DFT results

* AgPbF8 (space group P-1): DFT-HSE06 calculated minimum vertical gap between the valence and conduction bands 2.42 eV, D$_{calc}$ 4.67 g/cm3
* potassium cobalt oxide KCoO$_2$ (space group I$\bar{4}$2d): DFT-r2SCAN D$_{calc}$ 3.70 g/cm3, energy relative to competing phases 22 meV per atom, atomization energy per atom 4.27 eV atom⁻¹; vs expt.: KCoO2 (tetragonal, P4/nmm): density = 3.65 g/cm³ (powder, directly measured, not X-ray density)
* lanthanum rhenium silicide LaRe$_2$Si$_2$ (space group Imma): DFT-r2SCAN V/N 18.5 A^3/atom; vs expt.: volume = 18.08 Å³/atom (diffraction)
* thallium(I) chloride (space group Pm$\bar{3}$m): an optimally tuned hybrid (PBE-based, with a spin-orbit correction) calculated difference between the minimum direct gap and the fundamental gap with the optimally tuned hybrid functional 0.34 eV
* ScAlSi$_2$O$_7$ (space group C2): DFT-HSE06 calculated energy band gap 6.59 eV
* barium manganese mercury germanide Ba$_7$MnHgGe (space group P4/nmm): DFT-r2SCAN V/N 49.7 A^3/atom
* NaSiBO$_4$ (space group P6$_3$): DD-r2SCANH E$_g$^dir − E$_g$ (DD-r2SCANH) 0.00 eV
* BaSrRu2O6 (space group P63/mmc): DFT-r2SCAN D$_{calc}$ 6.61 g/cm3, energy relative to competing phases 35 meV per atom, atomization energy per atom 5.36 eV atom⁻¹, total DOS at the Fermi energy 0.31 per eV per atom
* sodium ferrite (space group I$\bar{4}$): r2SCAN+U net spin moment 0.14 Bohr magnetons per atom; vs expt.: NaFeO2 (R-3m): saturation moment per atom = 1.25 μB (in a saturating field, pulsed-field magnetization to 25 T)
* sodium chromium vanadium sulfide NaCr$_3$V$_2$S$_8$ (space group Cm): DFT-r2SCAN V/N 18.2 A^3/atom
* nickel vanadium bromide NiV$_2$Br$_6$ (space group R$\bar{3}$): r2SCAN+rVV10 splitting between majority- and minority-spin CBMs 0.00 eV
* strontium bismuth sulfide SrBi$_2$S$_4$ (space group Pnma): r2SCAN+rVV10 D$_{calc}$ 5.85 g/cm3, energy relative to competing phases 1 meV per atom, atomization energy per atom 3.81 eV atom⁻¹
* zirconium iridium boride ZrIrB (space group P$\bar{6}$2m): DFT-r2SCAN bulk modulus K 253 GPa
* copper palladium oxide CuPdO$_2$ (space group Pmna): DFT-PBE D$_{calc}$ 6.99 g/cm3, atomization energy per atom 3.91 eV atom⁻¹
* InTaO3 (space group R3): DFT-r2SCAN E$_{form}$ -2.45 eV atom⁻¹
* LaAgOSe (space group P4/nmm): DFT-HSE06 calculated minimum vertical gap between the valence and conduction bands 2.17 eV